1. KTaO3 (space group Pm-3m): GGA-PBEsol cell parameter a 3.985 Å [lab value: a = 3.99 Å (perovskite, cubic perovskite cell)]
2. alpha-BiNbO4: GGA-PBEsol cell parameter a 5.694 Å, lattice parameter b 11.661 Å, unit-cell edge length c 4.991 Å [lab value: a = 5.683, b = 11.717, c = 4.985 Å (diffraction, on the paper's own axes)]
3. α-FeLiO4P: rev-vdW-DF2 cell parameter a 10.286 Å, lattice parameter b 6.002 Å, unit-cell edge length c 4.693 Å [lab value: a = 4.695, b = 10.319, c = 6.003 Å (olivine, powder, 300 K, Pbnm setting, X-ray diffraction, on the paper's own axes)]
4. tetragonal CdMoO6Te (space group P-421m): vdW-DF2 cell parameter a 5.435 Å, unit-cell edge length c 9.403 Å [lab value: a = 5.284 Å (tetragonal)]
5. B2 NiTi (space group Pm-3m): r2SCAN-L cell parameter a 2.998 Å [lab value: a = 3.015 Å]
6. PrNi (space group Cmcm): BLYP cell parameter a 3.946 Å, lattice parameter b 10.899 Å, unit-cell edge length c 4.425 Å [lab value: a = 3.831, b = 10.543, c = 4.369 Å (diffraction, on the paper's own axes)]
7. C15 HfCo2 (space group Fd-3m): revTPSS cell parameter a 6.792 Å [lab value: a = 6.898 Å (diffraction)]
8. P2Se5 (space group P21/c): vdW-DF3-opt2 cell parameter a 6.905 Å, lattice parameter b 20.007 Å, unit-cell edge length c 5.592 Å, β angle 113.28 deg
9. cubic intermetallic ErPt3 (space group Pm-3m): revTPSS cell parameter a 4.039 Å [lab value: a = 4.05 Å (ordered Cu3Au type)]
10. hexagonal gadolinium silver germanide (GdAgGe) (space group P-62m): rev-vdW-DF2 cell parameter a 7.182 Å, unit-cell edge length c 4.227 Å [lab value: a = 7.154, c = 4.237 Å (single crystal, single-crystal X-ray diffraction)]
11. Rb2Cu2TiS4 (space group P42/mcm): PBE+D3 cell parameter a 5.535 Å, unit-cell edge length c 13.099 Å [lab value: a = 5.605, c = 13.154 Å (153 K, X-ray diffraction)]
12. rock-salt CsH: revTPSS cell parameter a 6.379 Å [lab value: a = 6.38 Å (NaCl type (B1))]